First-principles data

* AsCuK (P63/mmc): SevenNet-l3i5 (machine-learned potential) shear modulus (Hill average) 13.08 GPa, Young's modulus (Hill average) 34.53 GPa, elastic constant C11 69.67 GPa, elastic constant C12 45.97 GPa, elastic constant C13 12.71 GPa, elastic constant C33 37.04 GPa
* Pt6ZnSn (P4/mmm), +2.4% uniaxial strain along [001], other dimensions held: GGA-PBEsol density of states within about 0.2 eV of the Fermi level 0.712 states/eV per atom, energy relative to the unstrained cell 8.909 meV/atom, uniaxial stress, positive in tension 7.318 GPa
* MgGeO3 (R-3), on the lattice of MgSiO3: PBE+D3(BJ) calculated smallest direct gap 4.808 eV; vs measured: unstrained MgGeO3 (Pbca): optical gap 5.68 eV (polycrystal, 295 K, diffuse reflectance)
* Cd2HgS3 (I-4m2), -2% biaxial strain in the (001) plane: HSE06@PBE (remark: doubtful: the k-mesh, or the interpolation on it, may be too coarse) calculated smallest direct gap 1.370 eV
* CsRbGeBrI5 (Imm2): PET-OMAD-S (machine-learned potential) volume 38.4 Å³ per atom
* SnSi7 (Amm2): GGA-PBEsol (remark: doubtful: differences from other cells or methods may come from unequal k-meshes, smearings or other settings; without LO-TO splitting) highest zone-center phonon 484 cm⁻¹
* GaSb (Pm-3m): GGA-PBE formation energy 0.13 eV per atom; vs measured: GaSb (F-43m): formation enthalpy -41.8 kJ/mol, or -0.217 eV/atom (298 K)
* As5GaIn4 (Imm2), +2.25% shear strain between [010] and [100]: HSE06 hybrid DFT calculated smallest direct gap 0.438 eV; vs measured: Ga0.2In0.8As (alloy, F-43m): band gap 0.51 eV (film, 300 K, direct; epitaxial single crystal on (100) GaAs, n = 1e17-1e18 cm-3, electroreflectance)
* MoO6W (P4mm): PET-MAD-S 1.6 (machine-learned potential) (remark: without LO-TO splitting) highest zone-center phonon 991 cm⁻¹
* Cd2Zn6S5Se3 (P3m1): MACE-MPA-0 (machine-learned potential) (remark: without LO-TO splitting) highest zone-center phonon 308 cm⁻¹
* In4PN3 (P-43m): GGA-PBE (remark: doubtful) shear modulus (Hill average) 35.48 GPa, Young's modulus (Hill average) 95.01 GPa, elastic constant C11 127.7 GPa, elastic constant C12 83.74 GPa, elastic constant C44 48.91 GPa, Poisson's ratio (Hill average) 0.339
* BiPb2S6Ta (C2/m): DFT-LDA calculated smallest direct gap 0.580 eV
* Cd2MgS3 (P63mc), +2% biaxial strain in the (10-10) plane, other dimensions held: r2SCAN meta-GGA mean distance to the nearest neighbour 2.528 Å, shortest distance from S to its first shell of neighbours 2.487 Å, longest distance from S to its first shell of neighbours 2.588 Å
* GeSi7 (Amm2): r2SCAN meta-GGA lattice constant a 3.865 Å, lattice constant b 7.729 Å, lattice constant c 10.93 Å, density 2.739 g/cm³, mean distance to the nearest neighbour 2.359 Å
* O4PdTlY (I4mm): PW91 (remark: doubtful) density of states within about 0.2 eV of the Fermi level 0.100 states/eV per atom
* AlGaInP3 (Cm): PBE0@PBE calculated smallest direct gap 3.067 eV
* Mo4SSe7 (P3m1), -3.6% biaxial strain in the (0001) plane: PBE+D3(BJ) energy relative to the unstrained cell 39.23 meV/atom, mean in-plane stress, positive in tension -9.406 GPa
* C2HfSi (P3m1): PET-OMat-S (machine-learned potential) shear modulus (Hill average) 54.48 GPa, Young's modulus (Hill average) 146.4 GPa, elastic constant C11 258.1 GPa, elastic constant C12 88.03 GPa, elastic constant C13 117.5 GPa, elastic constant C33 249.0 GPa
* Pb2ZrNbO6 (P4mm): LAK (remark: doubtful: it includes the strain energy of another functional's geometry) energy relative to the P4/mmm structure -22.76 meV/atom
* HfO6Pb2Ti (P4/mmm): r2SCAN meta-GGA calculated smallest direct gap 2.001 eV
* BiGaS2Te (Imm2): r2SCAN0 calculated smallest direct gap 2.809 eV
* BaCaO6Zr2 (P4mm): SevenNet-l3i5 (machine-learned potential) volume 15.1 Å³ per atom
* CSi4Sn3 (Pm), +2.4% uniaxial strain along [100], other dimensions held: GGA-PBEsol calculated band gap 0.00 eV
* NbO8Ti3 (P2/m), -1% biaxial strain in the (010) plane: GFN1-xTB (tight binding) volume 9.3 Å³ per atom
* AlGaSb2 (P-4m2): r2SCAN+rVV10 calculated band gap 0.74 eV
* AlMo2 (Fm-3m): EAM (force field) longitudinal speed of sound in a polycrystal 5.407 km/s, transverse speed of sound in a polycrystal 2.182 km/s, elastic Debye temperature 277.5 K
* As4Si3 (I-43d): WC calculated band gap 0.00 eV
* Mn5Na2O14Si4 (P1): PBE+U formation energy -2.65 eV per atom
* NbWSe2Te2 (P3m1), -3% biaxial strain in the (0001) plane: PBE+D3(BJ) strain normal to the (0001) plane 1.646 %
* HgSe2Zn (P3m1): SevenNet-l3i5 (machine-learned potential) shear modulus (Hill average) 15.80 GPa, Young's modulus (Hill average) 42.64 GPa, elastic constant C11 65.83 GPa, elastic constant C12 38.20 GPa, elastic constant C13 32.33 GPa, elastic constant C33 89.66 GPa
* Mo3P (I-42m), -2.25% uniaxial strain along [001]: GGA-PBE density of states within about 0.4 eV of the Fermi level 0.667 states/eV per atom
* Li2BiNbO6 (R3), +1.5% uniaxial strain along [0001], other dimensions held: GLLB-SC electron effective mass 0.71 electron masses